Computed values

NiCu₂Zn₃ [P4/mmm]
functional: r2SCAN meta-GGA
resistivity ρ at 300 K: 5.2 μΩ·cm

Sr2NiCuSb2 [P-6m2]
functional: DFT (PBEsol)
resistivity ρ at 300 K: 25.1 μΩ·cm

CaLaIrZn [Amm2]
functional: r2SCAN meta-GGA
resistivity ρ at 300 K: 39.8 μΩ·cm

Ag₂Al₅ [C2/m]
functional: r2SCAN meta-GGA
resistivity ρ at 300 K: 7.1 μΩ·cm

InCuSn [F4̄3m]
functional: DFT (PBEsol)
resistivity ρ at 300 K: 7.5 μΩ·cm

W₂RuCuAl₈ [P312]
functional: DFT (PBEsol)
remark: doubtful
resistivity ρ at 300 K: 195.6 μΩ·cm

MgSc₂Al [Fm3̄m]
functional: DFT (PBEsol)
resistivity ρ at 300 K: 23.4 μΩ·cm

delafossite PdCoO2 [R-3m], at 7.5 GPa
functional: r2SCAN meta-GGA
resistivity ρ at 300 K: 3.9 μΩ·cm
experimental value: PdCoO2 (delafossite 3R, R-3m): resistivity 3.1 μΩ cm (in the basal plane, 295 K, four-wire transport on focused-ion-beam-patterned crystal)